Computed values

[OFR2] hexagonal NbCu2 (P6/mmm): cell volume per atom = 13.3 Å^3/atom
[GGA-PBEsol] monoclinic Ag2ZnSnSTe3 (Cm), +2% biaxial strain in the (001) plane: cell volume per atom = 29.0 Å^3/atom
[rev-vdW-DF2] tetragonal OCl2 (I4_1/amd), at 1 GPa: cell volume per atom = 19.4 Å^3/atom
[GAM] AsInO3 (Pnma): cell volume per atom = 13.4 Å^3/atom
[MACE-MPA-0 (machine-learned potential)] Hf2Co6B (Fm-3m), +0.75% biaxial strain in the (001) plane: cell volume per atom = 12.1 Å^3/atom
[HSE] monoclinic Zr2W2N3 (C2/m), -0.8% uniaxial strain along [100]: cell volume per atom = 12.2 Å^3/atom
[GGA-PBEsol] M-fergusonite LuNbO4: cell volume per atom = 11.7 Å^3/atom
[PET-OMAD-S (machine-learned potential)] Zr3Te (I-4): cell volume per atom = 22.2 Å^3/atom
[MACE-MPA-0+D3(BJ) (machine-learned potential)] trigonal Sn4GeS4Se6 (P3m1), +3.6% uniaxial strain along [0001]: cell volume per atom = 24.4 Å^3/atom
[HISS] monoclinic NiV2S4 (C2/m) (remark: doubtful: a missing or small moment may come from starting with too little spin, or none): cell volume per atom = 15.2 Å^3/atom
[MACE-MPA-0 (machine-learned potential)] wurtzite-derived Mg2PN3: cell volume per atom = 11.0 Å^3/atom [experiment: volume = 10.87 Å³/atom (diffraction)]
[r2SCAN+D3(BJ)-ATM] hexagonal AlB2 (P6/mmm), -2% uniaxial strain along [1-100]: cell volume per atom = 8.2 Å^3/atom
[r²SCAN] tetragonal URh2Ge2 (I4/mmm): cell volume per atom = 17.7 Å^3/atom
[PET-OMat-S (machine-learned potential)] Ba6Zn2GaIn3 (Immm): cell volume per atom = 37.4 Å^3/atom
[GFN1-xTB (tight binding)] trigonal NbW3S3Se5 (P3m1), +2% biaxial strain in the (0001) plane (remark: doubtful: it relaxed to a cell whose proportions differ from the given one's by over 8%): cell volume per atom = 18.4 Å^3/atom
[HSE] orthorhombic ZrSeTe (I2_12_12_1): cell volume per atom = 38.9 Å^3/atom